Calculated properties

Compound; Symmetry; System; Theory; Remark; Result; measured
TaVPd2Al2; P-4m2, tetragonal; -; DFT (r2SCAN); -; "density 7.940 g cm⁻³; mean nearest-neighbour (NN) spacing 2.561 Å; unit cell dimension a 4.196 Å; unit cell dimension c 5.923 Å; ⟨d⟩ from the Pd site to its 8 NNs 2.568 Å"; -
LiHfPtAl; F-43m, cubic; -; hybrid DFT (HSE06); -; m_e* 1.40 m0; -
Ga3AlBAs5; R3m, rhombohedral; -; GFN1-xTB (tight binding); -; "elastic stiffness coefficient c44 27.47 GPa; VRH Poisson's ratio 0.310; theoretical Vickers hardness (H_v, empirical model) 4.668 GPa; longitudinal wave speed c_L in a polycrystal 4.812 km s⁻¹; shear sound speed (polycrystalline) 2.526 km s⁻¹; elastic-constant Debye temperature T_D 303.4 K"; -
Ta2BeCo3; R-3m, rhombohedral; on the lattice of Ta2BeNb3; MACE-MPA-0 (machine-learned potential); -; wavenumber of the lowest-lying optical phonon at the Brillouin zone centre (negative if imaginary) -29.30 cm⁻¹; -
PbSiS2Se2; C2, monoclinic; on the lattice of GeSiS2Se2; DFT (PBEsol); doubtful: the gap is so narrow that the bands may be crossed or inverted; calculated VBM–CBM gap 0.11 eV; -
Mg2HgZn2Se5; I-4m2, tetragonal; at 1.5 GPa; DFT (PBEsol); -; wavenumber of the lowest-lying optical phonon at the Brillouin zone centre (negative if imaginary) 25.64 cm⁻¹; -
Mg4ZnS2Se3; Imm2, orthorhombic; +1.5% biaxial strain in the (001) plane, other dimensions held; DFT (r2SCAN); -; "E(ε) − E(0) 3.965 meV/atom; average in-plane stress (tensile positive) 1.705 GPa"; -
In4Ga2NPSb4; Pmm2, orthorhombic; -; DFT (r2SCAN); -; "electronic density of states near the Fermi level (within about 0.4 eV) 0.131 states/eV per atom; frequency of the highest optical mode at Γ in the computed cell 497.6 cm⁻¹"; -
ScPdCu; I4mm; -; hybrid DFT (HSE06); -; "electronic density of states near the Fermi level (within about 0.2 eV) 0.482 states/eV per atom; mean Fermi velocity ⟨v_F⟩ 5.170 10⁵ m/s"; -
AgGa2Ge; P4/mmm, tetragonal; on the lattice of MgGa2Ge; hybrid DFT (HSE06); doubtful; mean Fermi velocity ⟨v_F⟩ 12.00 10⁵ m/s; -
Rb3RhH6; Fm-3m; -0.8% uniaxial strain along [110]; hybrid DFT (HSE06); -; calculated VBM–CBM gap 4.59 eV; -
C16 Zr2Ni; -; -; LAK; -; electronic density of states near the Fermi level (within about 0.4 eV) 1.024 states/eV per atom; -
PdAg7; Fm-3m, cubic; on the lattice of PdZn7; hybrid DFT (HSE06); -; calculated VBM–CBM gap 0.00 eV; -
Ca2ZnNSb; P4/mmm, tetragonal; -; DFT (r2SCAN); without LO-TO splitting; highest-frequency Γ mode without LO–TO splitting 496 cm⁻¹; -
VMnGa2; F-43m; on the lattice of VMnAl2; DFT (r2SCAN); doubtful; net spin moment 0.14 Bohr magnetons per atom; -
NaGeAs; R3m, rhombohedral; -; DFT (r2SCAN); -; "density 4.028 g cm⁻³; mean nearest-neighbour (NN) spacing 2.698 Å; unit cell dimension a 3.779 Å; unit cell dimension c 17.05 Å; ⟨d⟩ from the As site to its 3 NNs 2.509 Å"; -
Hg4SiGe3Te4; P3m1, trigonal; -1.5% biaxial strain in the (0001) plane; DFT (r2SCAN); without LO-TO splitting; highest-frequency Γ mode without LO–TO splitting 229 cm⁻¹; -
LuCuO2; P63/mmc, hexagonal; -; DFT-LDA; -; m_e* 0.66 m0; -
KAgSnF6; P312, trigonal; -; BLYP; -; wavenumber of the lowest-lying optical phonon at the Brillouin zone centre (negative if imaginary) 38.58 cm⁻¹; -
Cd3ZnS3Te; Pm, monoclinic; -1% biaxial strain in the (010) plane; Stillinger-Weber (force field); -; wavenumber of the lowest-lying optical phonon at the Brillouin zone centre (negative if imaginary) 80.06 cm⁻¹; -
W2Ti2S7Se; P3m1, trigonal; -; rVV10; without LO-TO splitting; highest-frequency Γ mode without LO–TO splitting 397 cm⁻¹; -
TlInS; Cmcm, orthorhombic; -; DFT (PBEsol); -; V/N 26.7 A^3/atom; -
MgHg3Te4; P-43m, cubic; -; AM05; -; V/N 34.8 A^3/atom; -
MnO; P42/mmc; -; SevenNet-0 (machine-learned potential); "not the ground state; without LO-TO splitting"; highest-frequency Γ mode without LO–TO splitting 407 cm⁻¹; MnO (rock salt, paramagnetic, Fm-3m): highest zone-centre phonon = 262.1 cm⁻¹ (300 K, inelastic neutron scattering)